crystal; symmetry; case; experiment; functional; result
pyroxene-type BiGaO3; -; -; -; Boltzmann equation in r²SCAN; orientationally averaged κ_lat at room temperature from r2SCAN 2.87 W/m-K
chalcopyrite copper gallium sulfide; -; temperature: 300; thermal conductivity = 9.3 W/(m K) (295 K); Boltzmann equation in r²SCAN; "orientationally averaged κ_lat at room temperature from r2SCAN 11.1 W/m-K; smallest principal value of the lattice thermal conductivity tensor at room temperature from the Boltzmann transport equation with r²SCAN 10.60 W/m-K; ratio of largest to smallest principal lattice thermal conductivity at room temperature from the phonon Boltzmann equation at the r²SCAN level 1.13; mean phonon Γ/ω at room temperature (r2SCAN BTE) 2.8 %; relative coherence contribution to the lattice thermal conductivity at room temperature (BTE, r2SCAN) 2 %"
BePdS2; P42/mmc; temperature: 300; -; Boltzmann equation in r²SCAN; orientationally averaged κ_lat at room temperature from r2SCAN 53.2 W/m-K
PrPdSb; F-43m, no. 216; temperature: 300; -; Boltzmann equation in r²SCAN; "orientationally averaged κ_lat at room temperature from r2SCAN 3.22 W/m-K; smallest principal value of the lattice thermal conductivity tensor at room temperature from the Boltzmann transport equation with r²SCAN 3.22 W/m-K; ratio of largest to smallest principal lattice thermal conductivity at room temperature from the phonon Boltzmann equation at the r²SCAN level 1.00; mean phonon Γ/ω at room temperature (r2SCAN BTE) 1.2 %; relative coherence contribution to the lattice thermal conductivity at room temperature (BTE, r2SCAN) 1 %"
orthorhombic sodium tantalate; Pnma, no. 62; temperature: 300; -; Boltzmann equation in r²SCAN; "orientationally averaged κ_lat at room temperature from r2SCAN 4.41 W/m-K; smallest principal value of the lattice thermal conductivity tensor at room temperature from the Boltzmann transport equation with r²SCAN 4.08 W/m-K; ratio of largest to smallest principal lattice thermal conductivity at room temperature from the phonon Boltzmann equation at the r²SCAN level 1.13; mean phonon Γ/ω at room temperature (r2SCAN BTE) 3.4 %; relative coherence contribution to the lattice thermal conductivity at room temperature (BTE, r2SCAN) 18 %"
monoclinic lanthanum tantalate; -; temperature: 300; -; Boltzmann equation in r²SCAN; "orientationally averaged κ_lat at room temperature from r2SCAN 2.79 W/m-K; smallest principal value of the lattice thermal conductivity tensor at room temperature from the Boltzmann transport equation with r²SCAN 1.83 W/m-K; ratio of largest to smallest principal lattice thermal conductivity at room temperature from the phonon Boltzmann equation at the r²SCAN level 2.20; mode-averaged phonon linewidth normalized by frequency at room temperature with the r2SCAN meta-GGA 2.8 %; relative coherence contribution to the lattice thermal conductivity at room temperature (BTE, r2SCAN) 20 %"
Ac2GaRhO6; R-3, no. 148; temperature: 300; -; Boltzmann equation in r²SCAN; orientationally averaged κ_lat at room temperature from r2SCAN 2.23 W/m-K
hexagonal yttrium oxysulfide; -; temperature: 300; -; Boltzmann equation in r²SCAN; orientationally averaged κ_lat at room temperature from r2SCAN 15.9 W/m-K